Rb2PbMnCl6 (Fm-3m); r²SCAN+U+rVV10; volume: 29.9 Å3/atom
Rb2BrCl4 (P21/m); r²SCAN+rVV10; volume: 30.7 Å3/atom
Sr3FeSn2O9 (P-3m1); r²SCAN+U; volume: 12.8 Å3/atom
PtRhTe6 (R-3); r²SCAN+rVV10; volume: 25.1 Å3/atom
Rb2Zn3BeF12 (R-3m); r2SCAN meta-GGA; volume: 13.6 Å3/atom
Pd2SnAs (P21/c); r2SCAN meta-GGA; volume: 18.4 Å3/atom
C16H11N3PtS4 (P-1); r²SCAN+rVV10; volume: 11.4 Å3/atom
La2NiPt4Sb3 (P-4m2); r2SCAN meta-GGA; volume: 21.6 Å3/atom
CaPd3In6 (P21/m); r2SCAN meta-GGA; volume: 21.8 Å3/atom
LiSn2Br6 (Pnnm); r²SCAN+rVV10; volume: 30.6 Å3/atom
Ni2InGeO6 (P1); r²SCAN+U; volume: 10.2 Å3/atom
CsCrUO6(OH)·H2O (P21/c); r2SCAN meta-GGA; volume: 15.3 Å3/atom; vs experiment: volume 15.07 Å³/atom (296 K, diffraction)
NaInSnCl4 (P21/m); r²SCAN+rVV10; volume: 30.5 Å3/atom
NiPd6Ga2 (Fmmm); r2SCAN meta-GGA; volume: 14.2 Å3/atom
La2MgAl3 (P63/mmc); r2SCAN meta-GGA; volume: 23.6 Å3/atom
Zr2MoGe6 (C222); r2SCAN meta-GGA; volume: 17.0 Å3/atom
TcClF3 (Cmmm); r²SCAN+rVV10; volume: 16.1 Å3/atom
C14H10N2O4W (C2/c); r²SCAN+rVV10; volume: 10.9 Å3/atom
ordered Sr0.5Ca0.5CuO2 (I4/mmm); r²SCAN+U; volume: 12.5 Å3/atom
KLiPuCl6 (P-31c); r²SCAN+U; volume: 29.9 Å3/atom
ZrAgZn10 (Pmmm); r2SCAN meta-GGA; volume: 15.5 Å3/atom
RbScGeBr6 (P312); r²SCAN+rVV10; volume: 35.0 Å3/atom
Ba2AuSi3 (Fmmm); r2SCAN meta-GGA; volume: 26.2 Å3/atom
Nb6WGa (Pm-3); r2SCAN meta-GGA; volume: 17.4 Å3/atom
CeSCl (P21/c); r²SCAN+rVV10; volume: 27.5 Å3/atom
CaHfBi2 (R-3m); r²SCAN+rVV10; volume: 29.3 Å3/atom
Ti4Ir5Ga (P4/mmm); r2SCAN meta-GGA; volume: 14.7 Å3/atom
Zr3Ir2Zn (Pmma); r2SCAN meta-GGA; volume: 18.1 Å3/atom
Nb3Sb3O13 (Cm); r2SCAN meta-GGA; volume: 15.5 Å3/atom
NaLiPuCl5 (C2/c); r²SCAN+U; volume: 28.0 Å3/atom
NiPd5Ga2 (Pbam); r2SCAN meta-GGA; volume: 14.2 Å3/atom
ErMnGe (Pnma); r2SCAN meta-GGA; volume: 19.3 Å3/atom; vs experiment: volume 19.19 Å³/atom (diffraction)